DFT results

[HSE06+D3(BJ)] Hf3ZrSSe7 (P3m1, #156), Sb substituting for Se (site 7 of 7), 1-in-21 replacement (remark: doubtful: it includes the strain energy of another functional's geometry): substitution energy E_sub = 3.01 eV
[HISS] Ba2LaRuO6 (P-1, #2), neutral native Ba interstitial, cell size N_atoms = 30 (remark: not the ground state; doubtful: the run may have ended in a false, metastable or unconverged electronic or spin state): calculated maximum gap around the Fermi energy = 1.011 eV, calculated energy separation between the highest filled and lowest empty states = 0.000 eV, highest spin moment of any atom = 1.649 μB
[DFT-LDA] Al5N4P (I-4m2, #119), neutral native N interstitial, 50-atom cell, chemical potentials of the pure elements (remark: doubtful: it includes the strain energy of another functional's geometry): defect formation energy = -0.86 eV
[HSE06 hybrid DFT] SrIr2Si2 (I4/mmm, #139): density of states within about 0.4 eV of the Fermi energy = 0.218 states/eV per atom
[rev-vdW-DF2] SnPt2Se6 (P-31m, #162), two-dimensional (2D) nanosheet, 2 layers thick: EA = 4.72 eV
[BEEF-vdW] InGaNAs (Cm), neutral O interstitial, 32-atom cell: density of states within about 0.4 eV of the Fermi energy = 0.124 states/eV per atom
[PET-OMAD-S (machine-learned potential)] ZrBi (P4/nmm, #129), (100) surface plane, 11.9 Å slab: surface energy γ = 1.28 J/m2
[rev-vdW-DF2] HfTaTeSSe2 (C2/m, #12): mean atomic volume = 24.2 Å³ per atom
[r2SCAN meta-GGA] Rh2O3(II)-type Ga2O3: mean atomic volume = 9.4 Å³ per atom [measured: Ga2O3 (C2/m): volume 10.44 Å³/atom (273 K, diffraction)]
[HSE03] CaNi2 (P63/mmc, #194): density of states within about 0.4 eV of the Fermi energy = 0.459 states/eV per atom
[PET-OMAD-S (machine-learned potential)] TaMoO4 (I41md, #109), (110) surface plane, 4.9 Å slab: surface energy γ = 1.55 J/m2
[r2SCAN meta-GGA] PtPdSi2 (P21/m, #11): cell parameter a = 5.580 Å, length of lattice vector b = 3.560 Å, unit-cell parameter c = 6.024 Å, mass density = 9.927 g/cc, avg. NN distance rNN = 2.427 Å, β (conventional cell) = 90.19 °
[HSE03+SOC] TiNbMo (P3m1, #156), (11-20) surface plane, 4.5 Å slab: calculated energy gap = 0.00 eV
[HSE06 hybrid DFT] NbW2Mo (F-43m, #216), Ta substituting for W (next to 4 Mo and 4 W), 1-in-16 replacement: substitution energy E_sub = -0.20 eV
[r2SCAN meta-GGA] CoGe2 (C2/m, #12), (100) surface plane, 10.8 Å slab: electron work function = 4.66 eV
[r2SCAN meta-GGA] CsFeGaF6 (P312, #149), (11-20) surface plane, 10.8 Å slab: surface energy γ = 0.37 J/m2